{"compound": "MnPtZn4", "space_group": "Cmmm", "method": "DFT (r2SCAN)", "volume [Å³/atom]": 14.2}
{"compound": "PbPdIrO₆", "space_group": "P3̄1c, no. 163", "method": "DFT (r2SCAN)", "volume [Å³/atom]": 13.5}
{"compound": "OsOF₄ (osmium oxytetrafluoride)", "space_group": "P2₁2₁2₁, no. 19", "method": "r2SCAN+rVV10", "volume [Å³/atom]": 13.3}
{"compound": "C₄H₅AgN₄S₂", "space_group": "P1̄, no. 2", "expt.": "volume = 13.21 Å³/atom (293 K, diffraction)", "method": "r2SCAN+rVV10", "volume [Å³/atom]": 12.2}
{"compound": "half-Heusler TbPtSb", "method": "DFT (r2SCAN)", "volume [Å³/atom]": 23.9}
{"compound": "Li2PdO3", "space_group": "C2/m", "method": "DFT (r2SCAN)", "volume [Å³/atom]": 9.0}
{"compound": "Cs₂MgU₃O₁₂", "space_group": "R3̄m, no. 166", "method": "DFT (r2SCAN)", "volume [Å³/atom]": 18.0}
{"compound": "PuAmO₃", "space_group": "Pnma, no. 62", "method": "DFT (r2SCAN)", "volume [Å³/atom]": 15.5}